Simulation summary

AM05 run on fcc Cd finished: volume = 21 Å³ per atom; vs measured: Cd (P63/mmc): volume = 21.59 Å³/atom (diffraction)
PW91 run on HfO2 (P42/nmc) finished: volume = 11 Å³ per atom; vs measured: HfO2 (P21/c): volume = 11.53 Å³/atom (diffraction)